Calculated properties

[DFT-r2SCAN] HfZrN2 [#59]: atomic volume = 11.8 Å3/atom
[LAK] bcc Ir (remark: doubtful): atomic volume = 15.7 Å3/atom; vs measured: Ir (Fm-3m): volume = 14.15 Å³/atom (diffraction)
[DFT-PBEsol] InAgO [Cmme]: atomic volume = 17.9 Å3/atom
[DFT-PBE] OsBC [#187]: atomic volume = 9.4 Å3/atom
[DFT-PBEsol] YMnSi [#129]: atomic volume = 17.7 Å3/atom
[DFT-PBEsol] SnGeSi2O8 [#5], +1.2% biaxial strain in the (001) plane: atomic volume = 15.7 Å3/atom
[AM05] TiNbN2 [#12], +1.5% uniaxial strain along [010]: atomic volume = 10.0 Å3/atom
[PET-OMAD-S (machine-learned potential)] SiO2 [#152], +3.6% biaxial strain in the (0001) plane: atomic volume = 13.7 Å3/atom; vs measured: unstrained SiO2 (P3221): volume = 12.58 Å³/atom (298 K, diffraction)
[optB88-vdW] NaH2N [#82], at 2 GPa: atomic volume = 11.0 Å3/atom; vs measured: NaH2N (Fddd) at ambient pressure: volume = 11.79 Å³/atom (diffraction)
[DFT-PBE] Hg2SeTe [P-4m2]: atomic volume = 33.7 Å3/atom
[PBEsol+D3(BJ)] monoclinic InSe: atomic volume = 23.7 Å3/atom
[DFT-PBEsol] NbCo2Al [P4/mmm]: atomic volume = 12.8 Å3/atom
[DFT-r2SCAN] In3Al2As4Sb [Cm]: atomic volume = 27.4 Å3/atom
[DFT-PBEsol] LaInN2 [P4/mmm]: atomic volume = 15.7 Å3/atom
[PET-OMat-S (machine-learned potential)] Pb4S2SeTe [#65], +2% uniaxial strain along [010]: atomic volume = 30.5 Å3/atom
[DFT-PBEsol] Ru3Ir [#25]: atomic volume = 13.5 Å3/atom